Computed values

silicon dioxide (C2/c); HSE; calculated direct band gap 7.78 eV; vs observed: SiO2 (P42/mnm): optical gap = 8.75 eV (single crystal, 290 K, optical absorption threshold)
chalcopyrite copper gallium disulfide (I-42d); r²SCAN; cell volume per atom 18.6 A^3/atom; vs observed: volume = 18.75 Å³/atom (diffraction)
RuPS (P2_1/c); r²SCAN+rVV10; ρ_calc 6.01 g/cm³; energy above the convex hull of competing phases -74 meV atom⁻¹; crystal binding energy relative to isolated atoms 5.23 eV per atom; vs observed: density = 6.04 g/cm³ (arsenopyrite type, 298 K, X-ray density)
zinc-blende beryllia, temperature: 300; HSE; lattice thermal conductivity along the c axis at 300 K (BTE, HSE06) 468.12 W m⁻¹ K⁻¹; vs observed: BeO (wurtzite, P63mc): thermal conductivity = 250 W/(m K) (ceramic)
Na2MgSi (P4/nmm); phonons at Γ and the response to a field (r²SCAN+rVV10); static relative permittivity supplied to AMSET 24.7; effective polar-optical-phonon (POP) energy 30 meV
ZrBaTe3 (Pnma); r²SCAN+rVV10; rigidity modulus 21 GPa; Young's modulus E 54 GPa
YKO2 (R-3m); r²SCAN+U; E_form -3.09 eV per atom
Cd5Cu2Cs4S8 (Pban); r²SCAN; ρ_calc 4.53 g/cm³; energy above the convex hull of competing phases 5 meV atom⁻¹; crystal binding energy relative to isolated atoms 3.05 eV per atom
ordered Mg0.2Zn0.8S (I-4), temperature: 300; Boltzmann equation in PET-MAD, on a structure that the potential relaxed and DFT didn't; average phonon thermal conductivity at 300 K from Boltzmann transport with an ML potential 22.40 W m⁻¹ K⁻¹; BTE-calculated κ_latt in the direction of easiest heat flow at 300 K (ML interatomic potential) 23.09 W m⁻¹ K⁻¹; κL along the lowest-κ direction at 300 K (MLIP, BTE) 21.02 W m⁻¹ K⁻¹; max-to-min anisotropy ratio of the phonon thermal conductivity at 300 K from BTE calculations with a machine-learned force field 1.10; MLIP-BTE average κ_lat at 300 K with no isotope scattering 23.43 W m⁻¹ K⁻¹; avg. phonon linewidth/frequency (300 K, BTE, ML potential) 1.36 %
Ru2Ba3O10 (P-1); r²SCAN; cell volume per atom 15.3 A^3/atom
Fe2CoS3 (Imm2); r²SCAN; cell volume per atom 18.5 A^3/atom
AlB2-type titanium diboride (P6/mmm); phonons alone in r²SCAN, at 300 K; electron MFP at 300 K from r²SCAN 37.8 nm